First-principles data

CoMgO<sub>2</sub> in P3m1 / rigid-ion Morse (force field) / isotropic shear modulus μ (Hill approximation): 31.42 GPa / Young's modulus (Voigt–Reuss–Hill average): 86.53 GPa / elastic constant C<sub>11</sub>: 170.6 GPa / elastic constant C<sub>12</sub>: 111.3 GPa / elastic constant C<sub>13</sub>: 98.67 GPa / elastic constant C<sub>33</sub>: 124.0 GPa
SnCs<sub>2</sub>I<sub>6</sub> double perovskite / DFT (PBE) / isotropic shear modulus μ (Hill approximation): 3.69 GPa / Young's modulus (Voigt–Reuss–Hill average): 9.69 GPa / elastic constant C<sub>11</sub>: 11.36 GPa / elastic constant C<sub>12</sub>: 7.42 GPa / elastic constant C<sub>44</sub>: 5.59 GPa / Poisson's ratio (Voigt–Reuss–Hill average): 0.315
CdSnO3 in Pca21 / MACE-MPA-0 (machine-learned potential) / isotropic shear modulus μ (Hill approximation): 54.84 GPa / Young's modulus (Voigt–Reuss–Hill average): 145.6 GPa / Poisson's ratio (Voigt–Reuss–Hill average): 0.328 / polycrystalline longitudinal elastic wave velocity v<sub>l</sub>: 5.450 km s⁻¹ / transverse acoustic velocity v<sub>T</sub> in polycrystalline form: 2.760 km s⁻¹ / Debye temperature from elastic wave velocities: 393.0 K; vs experiment: CdSnO3 (perovskite structure, Pnma): longitudinal speed of sound 6.33 km/s (polycrystal), transverse speed of sound 3.38 km/s (polycrystal)
Ag<sub>3</sub>SCl in R3 / PET-MAD-S 1.6 (machine-learned potential) / isotropic shear modulus μ (Hill approximation): 7.95 GPa / Young's modulus (Voigt–Reuss–Hill average): 22.40 GPa / elastic constant C<sub>11</sub>: 53.88 GPa / elastic constant C<sub>12</sub>: 38.17 GPa / elastic constant C<sub>13</sub>: 33.94 GPa / elastic constant C<sub>33</sub>: 51.01 GPa
YScInN3 in Imm2 / MACE-MPA-0 (machine-learned potential) / isotropic shear modulus μ (Hill approximation): 105.8 GPa / Young's modulus (Voigt–Reuss–Hill average): 263.4 GPa / Poisson's ratio (Voigt–Reuss–Hill average): 0.244 / polycrystalline longitudinal elastic wave velocity v<sub>l</sub>: 7.131 km s⁻¹ / transverse acoustic velocity v<sub>T</sub> in polycrystalline form: 4.147 km s⁻¹ / Debye temperature from elastic wave velocities: 581.4 K
VO<sub>2</sub>(R) / r2SCAN+D3(BJ)-ATM / isotropic shear modulus μ (Hill approximation): 123.3 GPa / Young's modulus (Voigt–Reuss–Hill average): 316.4 GPa / elastic constant C<sub>11</sub>: 324.9 GPa / elastic constant C<sub>12</sub>: 237.6 GPa / elastic constant C<sub>13</sub>: 148.4 GPa / elastic constant C<sub>33</sub>: 470.4 GPa
W<sub>5</sub>HfN<sub>6</sub> in P-6m2 / PET-OMat-S (machine-learned potential) / isotropic shear modulus μ (Hill approximation): 136.0 GPa / Young's modulus (Voigt–Reuss–Hill average): 361.3 GPa / elastic constant C<sub>11</sub>: 519.7 GPa / elastic constant C<sub>12</sub>: 254.4 GPa / elastic constant C<sub>13</sub>: 281.2 GPa / elastic constant C<sub>33</sub>: 483.3 GPa
ScN in Fm-3m, on the lattice of InN / DFT-LDA / isotropic shear modulus μ (Hill approximation): 118.6 GPa / Young's modulus (Voigt–Reuss–Hill average): 269.4 GPa / elastic constant C<sub>11</sub>: 228.0 GPa / elastic constant C<sub>12</sub>: 70.99 GPa / elastic constant C<sub>44</sub>: 156.3 GPa / Poisson's ratio (Voigt–Reuss–Hill average): 0.136
Cu<sub>3</sub>Co in P-6m2 / EAM (force field) / isotropic shear modulus μ (Hill approximation): 52.02 GPa / Young's modulus (Voigt–Reuss–Hill average): 138.8 GPa / elastic constant C<sub>11</sub>: 226.8 GPa / elastic constant C<sub>12</sub>: 121.7 GPa / elastic constant C<sub>13</sub>: 74.41 GPa / elastic constant C<sub>33</sub>: 259.4 GPa
Cu in Fm-3m / EAM (force field) / isotropic shear modulus μ (Hill approximation): 48.58 GPa / Young's modulus (Voigt–Reuss–Hill average): 130.5 GPa / Poisson's ratio (Voigt–Reuss–Hill average): 0.343 / polycrystalline longitudinal elastic wave velocity v<sub>l</sub>: 4.774 km s⁻¹ / transverse acoustic velocity v<sub>T</sub> in polycrystalline form: 2.332 km s⁻¹ / Debye temperature from elastic wave velocities: 342.4 K; vs experiment: shear modulus 48.3 GPa (fcc), Young's modulus 117 GPa (hard temper), Poisson's ratio 0.34 (isotropic), longitudinal speed of sound 5.01 km/s (approximate), transverse speed of sound 2.26 km/s (293 K, isotropic solid), Debye temperature 345 K (0 K, from elastic constants)
CdKSb in P4/nmm / PET-OMAD-S (machine-learned potential) / isotropic shear modulus μ (Hill approximation): 12.80 GPa / Young's modulus (Voigt–Reuss–Hill average): 32.34 GPa / elastic constant C<sub>11</sub>: 49.37 GPa / elastic constant C<sub>12</sub>: 10.37 GPa / elastic constant C<sub>13</sub>: 13.33 GPa / elastic constant C<sub>33</sub>: 34.38 GPa
Sr<sub>3</sub>AsBi in Pm-3m / CHGNet 0.3.0 (machine-learned potential) / isotropic shear modulus μ (Hill approximation): 10.07 GPa / Young's modulus (Voigt–Reuss–Hill average): 26.81 GPa / elastic constant C<sub>11</sub>: 66.13 GPa / elastic constant C<sub>12</sub>: 6.73 GPa / elastic constant C<sub>44</sub>: 3.87 GPa / Poisson's ratio (Voigt–Reuss–Hill average): 0.332
YSc<sub>4</sub>N<sub>5</sub> in C2/m / SevenNet-l3i5+D3(BJ) (machine-learned potential) / isotropic shear modulus μ (Hill approximation): 135.6 GPa / Young's modulus (Voigt–Reuss–Hill average): 329.6 GPa / Poisson's ratio (Voigt–Reuss–Hill average): 0.215 / polycrystalline longitudinal elastic wave velocity v<sub>l</sub>: 8.886 km s⁻¹ / transverse acoustic velocity v<sub>T</sub> in polycrystalline form: 5.354 km s⁻¹ / Debye temperature from elastic wave velocities: 772.2 K
wurtzite HgTe in P6<sub>3</sub>mc / Stillinger-Weber (force field) / isotropic shear modulus μ (Hill approximation): 14.44 GPa / Young's modulus (Voigt–Reuss–Hill average): 38.89 GPa / elastic constant C<sub>11</sub>: 62.67 GPa / elastic constant C<sub>12</sub>: 33.65 GPa / elastic constant C<sub>13</sub>: 30.61 GPa / elastic constant C<sub>33</sub>: 65.71 GPa; vs experiment: HgTe (F-43m): shear modulus 14.7 GPa, Young's modulus 39.4 GPa (290 K, Hill average from single-crystal stiffnesses)
AlYN<sub>2</sub> in P4/mmm, on the lattice of YScN2 / DFT (PBE) / isotropic shear modulus μ (Hill approximation): 101.4 GPa / Young's modulus (Voigt–Reuss–Hill average): 237.8 GPa / elastic constant C<sub>11</sub>: 280.2 GPa / elastic constant C<sub>12</sub>: 7.22 GPa / elastic constant C<sub>13</sub>: 75.71 GPa / elastic constant C<sub>33</sub>: 212.4 GPa
ScLiF<sub>4</sub> in R-3m / DFT (PBE) / isotropic shear modulus μ (Hill approximation): 33.48 GPa / Young's modulus (Voigt–Reuss–Hill average): 86.61 GPa / elastic constant C<sub>11</sub>: 146.2 GPa / elastic constant C<sub>12</sub>: 59.64 GPa / elastic constant C<sub>13</sub>: 42.56 GPa
Al<sub>2</sub>ScYO<sub>6</sub> in P-3m1 / MACE-MPA-0 (machine-learned potential) / isotropic shear modulus μ (Hill approximation): 85.92 GPa / Young's modulus (Voigt–Reuss–Hill average): 221.3 GPa / elastic constant C<sub>11</sub>: 252.6 GPa / elastic constant C<sub>12</sub>: 121.0 GPa / elastic constant C<sub>13</sub>: 138.4 GPa / elastic constant C<sub>33</sub>: 263.7 GPa
RuGe<sub>2</sub> in Fm-3m / PET-OMat-S (machine-learned potential) / isotropic shear modulus μ (Hill approximation): 21.13 GPa / Young's modulus (Voigt–Reuss–Hill average): 59.96 GPa / elastic constant C<sub>11</sub>: 148.8 GPa / elastic constant C<sub>12</sub>: 109.8 GPa / elastic constant C<sub>44</sub>: 22.29 GPa / Poisson's ratio (Voigt–Reuss–Hill average): 0.419
Nb<sub>2</sub>TaHfN<sub>4</sub> in P4/mmm / SevenNet-0 (machine-learned potential) / isotropic shear modulus μ (Hill approximation): 69.35 GPa / Young's modulus (Voigt–Reuss–Hill average): 191.6 GPa / elastic constant C<sub>11</sub>: 437.7 GPa / elastic constant C<sub>12</sub>: 285.0 GPa / elastic constant C<sub>13</sub>: 201.1 GPa / elastic constant C<sub>33</sub>: 283.6 GPa
trigonal Te / DFT (PBE) / isotropic shear modulus μ (Hill approximation): 14.74 GPa / Young's modulus (Voigt–Reuss–Hill average): 35.78 GPa / elastic constant C<sub>11</sub>: 28.95 GPa / elastic constant C<sub>12</sub>: 6.89 GPa / elastic constant C<sub>13</sub>: 19.96 GPa; vs experiment: shear modulus 16.7 GPa (A8), Young's modulus 41.16 GPa (hexagonal), C11 32.57 GPa (trigonal, single crystal, 298 K), C12 9.1 GPa (single crystal), C13 24.5 GPa (single crystal)
BiFe<sub>2</sub>ScO<sub>6</sub> in R3 / SevenNet-0 (machine-learned potential) / isotropic shear modulus μ (Hill approximation): 55.47 GPa / Young's modulus (Voigt–Reuss–Hill average): 143.8 GPa / elastic constant C<sub>11</sub>: 221.3 GPa / elastic constant C<sub>12</sub>: 107.4 GPa / elastic constant C<sub>13</sub>: 70.74 GPa / elastic constant C<sub>33</sub>: 152.5 GPa
ZrNb<sub>3</sub>C<sub>2</sub> in Cm / PET-OMat-S (machine-learned potential) / isotropic shear modulus μ (Hill approximation): 66.06 GPa / Young's modulus (Voigt–Reuss–Hill average): 176.4 GPa / Poisson's ratio (Voigt–Reuss–Hill average): 0.335 / polycrystalline longitudinal elastic wave velocity v<sub>l</sub>: 6.039 km s⁻¹ / transverse acoustic velocity v<sub>T</sub> in polycrystalline form: 3.007 km s⁻¹ / Debye temperature from elastic wave velocities: 408.0 K
V<sub>2</sub>Ti<sub>4</sub>CN in P-3m1 / PET-OMat-S (machine-learned potential) / isotropic shear modulus μ (Hill approximation): 48.94 GPa / Young's modulus (Voigt–Reuss–Hill average): 132.3 GPa / elastic constant C<sub>11</sub>: 254.8 GPa / elastic constant C<sub>12</sub>: 140.2 GPa / elastic constant C<sub>13</sub>: 68.91 GPa / elastic constant C<sub>33</sub>: 271.8 GPa
Ga<sub>2</sub>InScO<sub>6</sub> in P-3m1 / SevenNet-0 (machine-learned potential) / isotropic shear modulus μ (Hill approximation): 70.43 GPa / Young's modulus (Voigt–Reuss–Hill average): 185.4 GPa / elastic constant C<sub>11</sub>: 253.1 GPa / elastic constant C<sub>12</sub>: 133.4 GPa / elastic constant C<sub>13</sub>: 123.8 GPa / elastic constant C<sub>33</sub>: 246.7 GPa